Q: What does PBEsol give for fcc Au?
A: The unit cell dimension a is 4.078 Å, the crystallographic density D<sub>x</sub> is 19.29 g/cc, the mean nearest-neighbour distance is 2.883 Å and the minimum atomic pair distance r<sub>min</sub> is 2.883 Å.
As measured, it has a = 4.07 Å (face-centered cubic, 293 K, printed as angstrom, possibly old kX scale) and a density of 19.32 g/cm³ (ccp, 293 K).

Q: What does r²SCAN+rVV10 give for the neutral La vacancy (V<sub>La</sub>) (site 2 of 3) in La<sub>3</sub>O<sub>6</sub>Y (Cm) (vs. pure elements, 30 atoms/cell) (remark: doubtful: it includes the strain energy of another functional's geometry)?
A: The energy of formation is 13.69 eV.

Q: What does PET-OMat-S (machine-learned potential) give for the neutral N vacancy (V<sub>N</sub>) (site 3 of 4) in GeN<sub>4</sub>Si<sub>2</sub> (Cc) (vs. pure elements, 28 atoms/cell)?
A: The energy of formation is 3.60 eV.

Q: What does PBEsol give for the (111) cuprite Cu<sub>2</sub>O surface (7.3 Å slab)?
A: The mean nearest-neighbour distance is 1.830 Å, the film thickness measured between the outermost atomic centers is 6.170 Å and the minimum atomic pair distance r<sub>min</sub> is 1.813 Å.

Q: What does PBE give for the (100) Ge<sub>2</sub>PtZr surface (Pmn2<sub>1</sub>) (8.2 Å slab)?
A: The E<sub>surf</sub> is 1.15 J/m2.

Q: What does r²SCAN give for Ge<sub>2</sub>Si<sub>2</sub>TaW (Cm)?
A: The avg. distance from W to its 10 NNs is 2.691 Å and the avg. distance from Ta to its 10 NNs is 2.703 Å.

Q: What does PBEsol give for the (10-10) surface of La2Pd4CdPb (P-3m1) (4.0 Å film)?
A: The computed bandgap energy is 0.00 eV.

Task: estimate the revPBE result for the (111) surface of L12 Fe3Pt (Pm-3m) (4.2 Å film).
Answer: workfunction 4.57 eV

Task: estimate the r²SCAN result for a neutral Al-on-Pt antisite in B20 AlPt (P213) (32-atom cell, Pt-rich).
Answer: energy of formation 4.27 eV

Q: What does MACE-MPA-0 (machine-learned potential) give for the neutral Zn vacancy (Vac<sub>Zn</sub>) in VZn<sub>3</sub> (Pm-3m) (V-rich case, periodic cell with 32 atoms)?
A: The energy of formation is 1.53 eV.

Q: What does SevenNet-l3i5 (machine-learned potential) give for Ga3Al3As2P4 (Cm)?
A: The longitudinal sound speed in the polycrystalline material is 5.840 km s⁻¹, the transverse elastic wave velocity in the polycrystal is 3.200 km s⁻¹ and the Θ<sub>D</sub> (elastic) is 381.3 K.

Task: estimate the vdW-DF-C09 result for a sheet of SnMoO5 (P21/m) (2 layers).
Answer: E<sub>vac</sub> − E<sub>VBM</sub> 8.09 eV

Task: estimate the HSEsol result for the (010) GeN<sub>2</sub>OSi surface (Cm) (8.9 Å slab).
Answer: electron affinity (EA) 4.16 eV

Q: What does r²SCAN give for a sheet of V2Cl3Br3?
A: The unit cell dimension a is 6.383 Å, the mean nearest-neighbour distance is 2.437 Å, the vertical height h between the lowest and highest atoms is 2.813 Å and the avg. distance from Cl to its 2 NNs is 2.379 Å.

Task: estimate the rSCAN result for an ultrathin sheet of LaLuTe<sub>6</sub> (biaxially strained in-plane by +2.4%) (remark: doubtful).
Answer: N(E) within ~0.4 eV of E<sub>F</sub> 0.274 states/eV per atom

Task: estimate the HSE06@PBE result for a sheet of orthorhombic GeS (Pnma) (4 layers).
Answer: computed bandgap energy 1.90 eV
As measured, GeS (Pnma) has a band gap of 1.6 eV (nanostructure, 60 layers, absorption edge).

Q: What does PET-OMat-S (machine-learned potential) give for BiInS3 (P21/m)?
A: The volume per atom is 26.5 Å³/atom.

Task: estimate the PBEsol result for Ge at the In position (Ge<sub>In</sub>) in Al<sub>5</sub>InN<sub>6</sub> (P3m1) (substitution level 1/4).
Answer: unit cell dimension a 3.149 Å, unit cell dimension c 15.53 Å, mean distance between the dopant and its 4 nearest neighbours 1.877 Å and atomic volume change ΔΩ/Ω<sub>0</sub> -1.256 %

Task: estimate the revPBE+D3(BJ) result for an ultrathin sheet of AlB<sub>2</sub>N<sub>3</sub>.
Answer: E<sub>vac</sub> − E<sub>VBM</sub> 5.32 eV

Task: estimate the LDA result for the (0001) hexagonal Gd<sub>2</sub>O<sub>3</sub> surface (11.5 Å slab).
Answer: E<sub>vac</sub> − E<sub>VBM</sub> 6.05 eV

Q: What does rVV10 give for the (111) L12 In<sub>3</sub>Y surface (5.3 Å slab) (remark: doubtful: it includes the strain energy of another functional's geometry)?
A: The E<sub>surf</sub> is 0.86 J/m2.

Task: estimate the r²SCAN+rVV10 result for P substituting for S (next to 3 Nb) in NbWS2Se2 (P3m1) (1 in 8).
Answer: N(E) within ~0.4 eV of E<sub>F</sub> 0.356 states/eV per atom

Q: What does PBE give for C<sub>2</sub>Li<sub>2</sub>MgO<sub>6</sub> (R-3)?
A: The electron effective mass m* is 1.58 m₀.

Q: What does PBEsol give for the (11-20) ordered Cd<sub>0.5</sub>Hg<sub>0.5</sub>Te surface (R3m) (4.6 Å slab)?
A: The E<sub>vac</sub> − E<sub>VBM</sub> is 5.18 eV.